Computed values

NiAu4Ag (space group P4/mmm)
functional: MACE-MPA-0 (machine-learned potential)
bulk modulus: 125 GPa

tetragonal CuMgP (space group P4/nmm)
functional: r²SCAN
mean electron effective mass: 0.47 electron masses

orthorhombic AsGa2InN2 (space group Imm2)
functional: HSE06
calculated band gap: 0.00 eV

orthorhombic MoPd3 (space group Pmm2)
functional: PET-OMAD-S (machine-learned potential)
bulk modulus: 224 GPa

monoclinic K3Rb5S4 (space group Pm)
functional: r²SCAN
mean electron effective mass: 0.33 electron masses

Cu2O (space group Pn-3m), +0.75% uniaxial strain along [111]
functional: PBEsol
calculated smallest direct gap: 0.549 eV
measured: unstrained Cu2O (Pn-3m): band gap = 2.1 eV (298 K)

HfNbInC (space group P-3m1)
functional: HISS
volume: 16.5 Å³ per atom

orthorhombic Au2Pd3Zr (space group Cmmm), under biaxial strain of +2% in the (001) plane, other dimensions fixed
functional: MACE-MPA-0 (machine-learned potential)
lowest optical phonon at the zone centre (negative if imaginary): 68.00 cm⁻¹

trigonal K2O3Se (space group P-3m1)
functional: r²SCAN
hole mass (harmonic mean over directions): 3.694 m_e
highest zone-centre vibration of the computed cell: 833.5 cm⁻¹

rhombohedral Al5N2P2Sb (space group R3m), [11-20] axis strained uniaxially by +2.25%
functional: PET-OMat-S (machine-learned potential)
volume: 17.7 Å³ per atom

In3Al4P3As4 (space group R3m)
functional: r²SCAN+rVV10
calculated smallest direct gap: 1.368 eV

rhombohedral Cl6CsIn2K (space group R3)
functional: PBEsol+D3
hole mass (harmonic mean over directions): 1.165 m_e
elastic constant C11: 41.53 GPa
elastic constant C12: 30.48 GPa
elastic constant C13: 20.41 GPa
elastic constant C33: 23.79 GPa
elastic constant C44: -0.65 GPa

tetragonal S4SiSn (space group I-4)
functional: GLLB-SC
remark: doubtful
mean electron effective mass: 0.55 electron masses

monoclinic O2Si (space group P21/c), (100) in-plane biaxial strain of +0.75%
functional: LDA
calculated band gap: 6.31 eV
measured: unstrained O2Si (amorphous, fused silica): band gap = 9.0 eV (298 K)

monoclinic Al6As5Sb (space group Cm)
functional: r²SCAN0
calculated band gap: 1.37 eV

hexagonal PdS2Ta (space group P-6m2)
functional: PBEsol
lowest optical phonon at the zone centre (negative if imaginary): 82.24 cm⁻¹
resistivity from phonons at 300 K (in the basal plane): 69.43 μΩ cm
resistivity from phonons at 300 K (along c): 70.74 μΩ cm
electron-phonon coupling constant λ: 0.720
electrons' mean free path at 300 K: 3.000 nm

cubic GeMg4O8Si (space group F-43m)
functional: HSE06
calculated band gap: 5.93 eV

cubic CaSnZn (space group F-43m)
functional: HSE12
Poisson's ratio (Hill average): 0.215
longitudinal speed of sound in a polycrystal: 4.333 km/s
transverse speed of sound in a polycrystal: 2.611 km/s
elastic Debye temperature: 294.0 K

tetragonal BeLiO4V (space group I-4), (100) in-plane biaxial strain of +0.75%
functional: HSE06+BSE
binding energy of the lowest direct exciton: 2.181 eV
energy of the lowest bright exciton: 3.541 eV
refractive index at 589 nm with excitons: 1.957

CoSn2 (space group I4/mcm), -1.5% uniaxial strain along [110]
functional: HSE06
volume: 17.6 Å³ per atom
measured: unstrained CoSn2 (I4/mcm): volume = 18.42 Å³/atom (diffraction)

trigonal Ba2BrClH2O2 (space group P3m1)
functional: SevenNet-0 (machine-learned potential)
formation energy: -2.15 eV per atom

La2GaTe (space group R-3m)
functional: HSE06
density of states within about 0.2 eV of the Fermi level: 0.460 states/eV per atom
mean Fermi velocity: 4.938 10⁵ m/s

tetragonal Au2HfZr (space group P4mm)
functional: MACE-MPA-0 (machine-learned potential)
formation energy: -0.52 eV per atom

tetragonal O6TaVW (space group P42nm)
functional: PBEsol
remark: not the ground state; doubtful
formation energy: -2.38 eV per atom